SSeZr, nanosheet; DFT (r2SCAN) (remark: without LO-TO splitting); highest zone-center phonon frequency 323 cm⁻¹
Al2SeTe (R3m, no. 160); CHGNet 0.3.0+D3(BJ) (machine-learned potential) (remark: without LO-TO splitting); highest zone-center phonon frequency 402 cm⁻¹
GeSiO4 (I-4); PET-MAD-S 1.6 (machine-learned potential) (remark: without LO-TO splitting); highest zone-center phonon frequency 1011 cm⁻¹
In2AuSb3 (P-3m1); SevenNet-l3i5 (machine-learned potential) (remark: without LO-TO splitting); highest zone-center phonon frequency 104 cm⁻¹
PbZnS2 (P3m1), on the lattice of HgZnS2; PET-MAD-S 1.6 (machine-learned potential) (remark: without LO-TO splitting); highest zone-center phonon frequency 383 cm⁻¹
PbZrO3 (P4mm); PET-OMAD-S (machine-learned potential) (remark: without LO-TO splitting); highest zone-center phonon frequency 535 cm⁻¹
TiGe (F-43m); revTPSS (remark: without LO-TO splitting); highest zone-center phonon frequency 257 cm⁻¹
hexagonal hafnium diboride, uniaxially strained by +3% along [0001], zero transverse strain; DFT-PBE (remark: without LO-TO splitting); highest zone-center phonon frequency 807 cm⁻¹
rock-salt indium mononitride (Fm-3m, no. 225), in the ZrN lattice; DFT-PBE (remark: without LO-TO splitting); highest zone-center phonon frequency 320 cm⁻¹ [experimental value: InN (F-43m): highest zone-centre phonon 457 cm⁻¹ (film, Raman scattering)]
HfO8Si2Zr (I-4m2, no. 119); DFT-PBE (remark: without LO-TO splitting); highest zone-center phonon frequency 980 cm⁻¹ [experimental value: HfO8Si2Zr (alloy, I41/amd): highest zone-centre phonon 1014 cm⁻¹ (Raman spectroscopy)]
Cd3ZnSe4 (P-43m); DFT-PBE (remark: without LO-TO splitting); highest zone-center phonon frequency 180 cm⁻¹
rosiaite-type strontium metaantimonate, (0001) plane strained biaxially by -2.4%; DFT-PBE (remark: without LO-TO splitting); highest zone-center phonon frequency 651 cm⁻¹
Ba2SbNbO6 (P4/mmm); MACE-MPA-0 (machine-learned potential) (remark: without LO-TO splitting); highest zone-center phonon frequency 578 cm⁻¹
AsFLi4 (R-3m, no. 166); PET-MAD-S 1.6 (machine-learned potential) (remark: without LO-TO splitting); highest zone-center phonon frequency 628 cm⁻¹
S4SnW (P-3m1, no. 164); PBE+D3(BJ) (remark: without LO-TO splitting); highest zone-center phonon frequency 406 cm⁻¹
MgSe2Zn (P3m1, no. 156), under uniaxial strain of +0.5% in the [1-100] direction; MACE-MPA-0 (machine-learned potential) (remark: without LO-TO splitting); highest zone-center phonon frequency 272 cm⁻¹
Si3Ge2Sn (P3m1); DFT (LDA) (remark: without LO-TO splitting); highest zone-center phonon frequency 458 cm⁻¹
GeTa (F-43m, no. 216), pressurized to 4 GPa; PET-OMAD-S (machine-learned potential) (remark: without LO-TO splitting); highest zone-center phonon frequency 260 cm⁻¹
WSe2 (tungsten(IV) selenide), nanosheet; Stillinger-Weber (force field) (remark: without LO-TO splitting); highest zone-center phonon frequency 363 cm⁻¹
BaO6SnZr2 (P4/mmm, no. 123); DFT-PBEsol (remark: without LO-TO splitting); highest zone-center phonon frequency 748 cm⁻¹
Ag3Cu3Sn2 (Pmm2, no. 25); PET-OMAD-S (machine-learned potential) (remark: without LO-TO splitting); highest zone-center phonon frequency 189 cm⁻¹
ZrNCl, sheet; DFT-PBEsol (remark: without LO-TO splitting); highest zone-center phonon frequency 654 cm⁻¹
HfO2 (hafnium(IV) oxide) (P42/nmc, no. 137), under uniaxial strain of +3% in the [100] direction; DFT (r2SCAN) (remark: without LO-TO splitting); highest zone-center phonon frequency 670 cm⁻¹ [experimental value: unstrained HfO2 (monoclinic, P21/c): highest zone-centre phonon 774 cm⁻¹ (highest Raman-active mode, Raman spectroscopy)]
cubic caesium lead fluoride (Pm-3m, no. 221), under uniaxial strain of +1% in the [001] direction; DFT-PBEsol (remark: without LO-TO splitting); highest zone-center phonon frequency 164 cm⁻¹
In4Sb3P (P-43m), +1.5% uniaxial strain along [110]; DFT (LDA) (remark: without LO-TO splitting); highest zone-center phonon frequency 282 cm⁻¹
BaLaGaO4 (I4mm), -1.5% uniaxial strain along [001]; DFT-PBE (remark: without LO-TO splitting); highest zone-center phonon frequency 539 cm⁻¹
TlPbI3 (thallium lead triiodide) (Pm-3m, no. 221), pressurized to 2 GPa; DFT-PBE (remark: without LO-TO splitting); highest zone-center phonon frequency 110 cm⁻¹
Cu2Nb (P6422, no. 181); PET-MAD-S 1.6 (machine-learned potential) (remark: without LO-TO splitting); highest zone-center phonon frequency 244 cm⁻¹
Ge3Si2Sn (I-4m2, no. 119), under biaxial strain of +3% in the (001) plane, other dimensions fixed; GFN1-xTB (tight binding) (remark: without LO-TO splitting); highest zone-center phonon frequency 295 cm⁻¹
AgAl3 (Pm-3m), on the lattice of CuAl3; PET-MAD-S 1.6 (machine-learned potential) (remark: without LO-TO splitting); highest zone-center phonon frequency 378 cm⁻¹
Ba2MnO6Ti (Fm-3m, no. 225); DFT-PBEsol (remark: not the ground state; without LO-TO splitting); highest zone-center phonon frequency 704 cm⁻¹
STeZn2 (R3m, no. 160); PET-OMAD-S (machine-learned potential) (remark: without LO-TO splitting); highest zone-center phonon frequency 296 cm⁻¹